Calculated properties

With PBEsol, we obtain for RuAl (P213) a DOS within ~0.2 eV of E_F of 0.757 states/eV per atom, an arithmetic mean of the Voigt and Reuss shear moduli of 84.23 GPa, an aggregate Young's modulus Y (VRH) of 222.2 GPa, an elastic constant C11 of 295.3 GPa, an elastic constant C12 of 159.6 GPa and an elastic constant C44 of 97.33 GPa. In experiments on RuAl (Pm-3m), the shear modulus is 106 GPa (polycrystal, experimental column of Table 8) and the Young's modulus is 271 GPa (polycrystal, experimental column of Table 8).
Calculations on nickel carbide (Ni3C) (P6_322) with PBE yield a formation energy from the elements of 0.03 eV/atom. In the lab, Ni3C (R-3c) shows a formation enthalpy of 9.2 kcal/mol (298 K).
Calculations on cubic magnesium stannide (under biaxial strain of +2% in the (001) plane, other dimensions fixed) with PBEsol yield an avg. NN distance r_NN of 2.960 Å, a d_min(Mg–first shell) of 2.960 Å and a longest Mg–X distance (X = first-shell neighbor) of 2.960 Å.
Calculations on Pd (Fm-3m) (at 5 GPa) with PET-MAD-S 1.6 (machine-learned potential) yield a cell volume per atom of 14.5 A^3/atom. Experiment gives Pd (Fm-3m) at ambient pressure a volume of 14.71 Å³/atom (diffraction).
With LDA, we obtain for NbIr3 (Pm-3m) a DOS within ~0.4 eV of E_F of 0.423 states/eV per atom.
With PBEsol, we obtain for B2 AuZn (Pm-3m) a DOS within ~0.2 eV of E_F of 0.238 states/eV per atom, an avg. Fermi velocity v_F of 14.52 10⁵ m/s, a directionally averaged bare plasma frequency of 9.477 eV and a ρ × λ (directional average) of 8.171 10⁻¹⁶ Ω m².
Calculations on Cu2SnSb (P-6m2) with PET-OMat-S (machine-learned potential) yield a softest optical mode frequency at q = 0 (negative if unstable) of 88.78 cm⁻¹.
Calculations on rocksalt hafnium nitride (Fm-3m) with LAK yield a DOS within ~0.4 eV of E_F of 0.281 states/eV per atom.
Calculations on CaMg2C3N6 (C2/m) with LDA yield a harmonic mean of the directional hole effective masses of 1.030 m_0 and an excess enthalpy over a mechanical mixture of R-3m CaCN2 and R-3m MgCN2 of 11.64 meV atom⁻¹.
Calculations on SnAgAuIn (P3m1) with r2SCAN yield a DOS within ~0.2 eV of E_F of 0.321 states/eV per atom and an avg. Fermi velocity v_F of 10.85 10⁵ m/s.
With AM05, we obtain for half-Heusler HfPtGe (F-43m) (+2.4% uniaxial strain along [001], other dimensions held) a harmonic mean of the directional hole effective masses of 0.300 m_0.
Calculations on antifluorite lithium selenide (uniaxial [001] strain of +0.8%) with PBEsol (remark: doubtful) yield an average electron effective mass of 0.37 m_0.
With PBE, we obtain for diamond cubic tin (at 2 GPa) a DOS within ~0.2 eV of E_F of 0.057 states/eV per atom.
Calculations on Li5Cd2 (R-3m) with PET-OMat-S (machine-learned potential) yield a cell volume per atom of 18.3 A^3/atom.
Calculations on rocksalt scandium arsenide with PBEsol yield an electrical resistivity at 300 K of 14.1 μΩ cm. In experiments on ScAs (Fm-3m), the resistivity is 219 μΩ cm (powder, 300 K, four-lead).
With PBE, we obtain for rocksalt lanthanum monoselenide (Fm-3m) a DOS within ~0.2 eV of E_F of 0.633 states/eV per atom, an avg. Fermi velocity v_F of 6.601 10⁵ m/s, an arithmetic mean of the Voigt and Reuss shear moduli of 33.70 GPa, an aggregate Young's modulus Y (VRH) of 87.60 GPa, an elastic constant C11 of 176.8 GPa and an elastic constant C12 of 20.97 GPa.
With TPSS, we obtain for PtS (P42/mmc) (at 10 GPa) a cell volume per atom of 17.6 A^3/atom. When PtS (P42/mmc) at ambient pressure is measured, the volume is 18.36 Å³/atom (diffraction).
Calculations on ScCu2Si2 (I4/mmm) with PET-OMAD-S (machine-learned potential) yield an arithmetic mean of the Voigt and Reuss shear moduli of 60.62 GPa, an aggregate Young's modulus Y (VRH) of 156.2 GPa, an elastic constant C11 of 192.0 GPa, an elastic constant C12 of 69.40 GPa, an elastic constant C13 of 91.07 GPa and an elastic constant C33 of 226.5 GPa.
With PBEsol, we obtain for AuAgI2 (I4/mcm) (remark: without LO-TO splitting) a highest phonon wavenumber at q = 0 (without LO–TO splitting) of 155 cm⁻¹.
With PBEsol, we obtain for ZnKSb (P-6m2) (+4.5% (0001) biaxial strain) (remark: doubtful: the gap is so narrow that the bands may be crossed or inverted) a calculated minimum direct energy gap of 0.166 eV.
Calculations on MoNb3 (Fm-3m) with PBEsol yield a cell volume per atom of 16.8 A^3/atom.
Calculations on rock-salt BaTe (Fm-3m) with PBE+D3(BJ) yield a calculated energy band gap of 1.57 eV.
Calculations on Sr2PdO3 (Immm) with r2SCAN yield a formation energy from the elements of -2.32 eV/atom.
With PBE0, we obtain for antifluorite magnesium silicide a calculated minimum direct energy gap of 3.210 eV. In the lab, Mg2Si (Fm-3m) shows a smallest direct gap of 2.27 eV (antifluorite, E0 transition at k = 0, tentative assignment, electroreflectance).